When Ru3Ba4O10 (Cmce) is measured, the Debye temperature is 317 K (polycrystal, calorimetric, heat capacity). We ran DFT (r2SCAN) on Ru3Ba4O10 (space group Cmce, no. 64) and found that its Pugh's ratio B/G is 2.23, its longitudinal wave velocity is 5.09 km s⁻¹, its shear wave velocity is 2.70 km s⁻¹, its average acoustic velocity is 3.01 km s⁻¹, its Debye temp. is 365 K and its κ_L,min is 0.97 W/m-K.

When TiZr2Pb3O9 (space group P3m1, no. 156) is calculated with DFT (r2SCAN), the Pugh's ratio B/G is 3.59, the longitudinal wave velocity is 4.73 km s⁻¹, the shear wave velocity is 2.13 km s⁻¹, the average acoustic velocity is 2.41 km s⁻¹, the Debye temp. is 298 K and the κ_L,min is 0.87 W/m-K.

We ran DFT (r2SCAN) on Ni2Sc5Si (space group I4/mcm, no. 140) (remark: metallic, and in good metals electrons carry most of the heat) and found that its Pugh's ratio B/G is 3.00, its longitudinal wave velocity is 5.55 km s⁻¹, its shear wave velocity is 2.67 km s⁻¹, its average acoustic velocity is 3.00 km s⁻¹, its Debye temp. is 337 K and its κ_L,min is 0.86 W/m-K.

We ran r2SCAN+U on Nb3TiO6 (space group R-3, no. 148) and found that its Pugh's ratio B/G is 2.07, its longitudinal wave velocity is 7.09 km s⁻¹, its shear wave velocity is 3.84 km s⁻¹, its average acoustic velocity is 4.29 km s⁻¹, its Debye temp. is 541 K and its κ_L,min is 1.5 W/m-K.

When CuBa2Ge2O7 (space group P-421m, no. 113) is calculated with DFT (r2SCAN), the Pugh's ratio B/G is 2.38, the longitudinal wave velocity is 5.06 km s⁻¹, the shear wave velocity is 2.63 km s⁻¹, the average acoustic velocity is 2.94 km s⁻¹, the Debye temp. is 345 K and the κ_L,min is 0.89 W/m-K.

We ran r2SCAN+U on MnCuAg2O4 (space group P2/m, no. 10) and found that its Pugh's ratio B/G is 3.86, its longitudinal wave velocity is 5.20 km s⁻¹, its shear wave velocity is 2.28 km s⁻¹, its average acoustic velocity is 2.58 km s⁻¹, its Debye temp. is 335 K and its κ_L,min is 1.0 W/m-K.

We ran DFT (r2SCAN) on B2SeS2 (space group I41md, no. 109) and found that its Pugh's ratio B/G is 1.15, its longitudinal wave velocity is 6.94 km s⁻¹, its shear wave velocity is 4.41 km s⁻¹, its average acoustic velocity is 4.85 km s⁻¹, its Debye temp. is 574 K and its κ_L,min is 1.4 W/m-K.

When PtMgY (space group P-62m, no. 189) is calculated with DFT (r2SCAN) (remark: metallic, and in good metals electrons carry most of the heat), the Pugh's ratio B/G is 3.47, the longitudinal wave velocity is 3.96 km s⁻¹, the shear wave velocity is 1.81 km s⁻¹, the average acoustic velocity is 2.04 km s⁻¹, the Debye temp. is 219 K and the κ_L,min is 0.55 W/m-K.